Within PBEsol with the coupling to phonons, IrYP (P63/mmc, no. 194) is found to have a Sommerfeld constant γ of 8.22 mJ/(mol K²).
Ti4As3 (I-43d, no. 220) was studied in DFT-r2SCAN, where its ρ_calc equals 6.15 g/cm³, its E_hull (compound itself excluded from the hull) equals 38 meV per atom, its E_coh equals 4.90 eV/atom and its density of states at the Fermi level equals 0.84 per eV per atom.
Within r2SCAN+D4, Li2BiO3H (P21/m, no. 11) is found to have an exfoliation energy per unit area of 22.2 meV Å⁻².
SrZn3O4 (P63mc) was studied in DFT-r2SCAN, where its formation energy equals -1.90 eV/atom.
Hg2BaNaF5 (I4/mcm, no. 140) was studied in DFT-HSE06, where its calculated bandgap energy equals 2.40 eV.
Within DFT-r2SCAN, Mg4HfAl3B4 (P3m1) is found to have a solar absorptivity of a planar surface of 18 %, a plasmonic quality factor −ε_1/ε_2 at 532 nm of 1.72, a reflectivity at 532 nm of 82 % and a visible light transmission (VLT) at 10 nm film thickness of 19 %.
Within DFT-r2SCAN, CdCs3H4F (I4/mcm, no. 140) is found to have a ρ_calc of 4.18 g/cm³, an E_hull (compound itself excluded from the hull) of -5 meV per atom and an E_coh of 2.33 eV/atom.
Within DFT-r2SCAN, InPd2Pr (Fm-3m, no. 225) (remark: 4f moments left out) is found to have a magnetic moment of 0.00 μ_B/atom.
Within DFT-r2SCAN, melilite-type MgEu2Si2O7 (remark: the magnetic order is undecided) is found to have a magnetic moment of 1.17 μ_B/atom. In experiments on it, the saturation moment per atom is 1.1 μB (powder, M(H) up to 9 T at 1.8 K).
Within DFT-r2SCAN, Sr4Cl5F3 (Pm, no. 6) is found to have a ρ_calc of 3.74 g/cm³, an E_hull (compound itself excluded from the hull) of 59 meV per atom and an E_coh of 4.72 eV/atom.
Within DFT-r2SCAN, PdNa3C2 (P-31m, no. 162) is found to have a ρ_calc of 2.52 g/cm³, an E_hull (compound itself excluded from the hull) of 60 meV per atom, an E_coh of 3.74 eV/atom and a density of states at the Fermi level of 0.09 per eV per atom.
Within r2SCAN+U, VLi2O3 (C2/m, no. 12) is found to have a calculated minimum direct energy gap of 1.54 eV.
VO2F (Pna21) was studied in r2SCAN+rVV10, where its formation energy equals -2.67 eV/atom.
Within r2SCAN with independent particles and HSE06's gap, Na3NbS4 (I-42m) is found to have an ε_∞ (IPA) of 4.06, a V_d of 10.7, a spread of the absorption onset energy E_onset between polarisations of 0.02 eV, a maximum theoretical power conversion efficiency (PCE) of a solar absorber layer 500 nm thick of 0.7 % and an α(589 nm) of 0.00 per μm.
Within DFT-r2SCAN, MgGeO2F2 (Cmmm, no. 65) is found to have a formation energy of -2.70 eV/atom.
Within r2SCAN+rVV10, CdIn2Te4 (I-42m) is found to have a magnetic moment of 0.00 μ_B/atom.